[G0W0@r2SCAN] FeTiSbO6 (space group P4_2nm): spin-conserving Eg^dir (G0W0/r²SCAN) = 3.28 eV, spin splitting of the conduction band edge (r2SCAN+G0W0) = 0.00 eV, fundamental gap from single-shot GW on top of r²SCAN = 3.26 eV, valence band edge spin splitting (G0W0 on r2SCAN) = 0.00 eV
[G0W0@r2SCAN] triclinic copper metavanadate: spin-conserving Eg^dir (G0W0/r²SCAN) = 2.43 eV, spin splitting of the conduction band edge (r2SCAN+G0W0) = 0.00 eV, fundamental gap from single-shot GW on top of r²SCAN = 2.40 eV, valence band edge spin splitting (G0W0 on r2SCAN) = 0.00 eV
[G0W0@r2SCAN] copper metasilicate (space group Pmma): spin-conserving Eg^dir (G0W0/r²SCAN) = 5.06 eV, spin splitting of the conduction band edge (r2SCAN+G0W0) = 0.00 eV, fundamental gap from single-shot GW on top of r²SCAN = 4.79 eV, valence band edge spin splitting (G0W0 on r2SCAN) = 0.00 eV; vs measured: CuSiO3 (dehydrated dioptase, R-3): band gap = 3.52 eV (powder, 300 K, UV-VIS reflectance)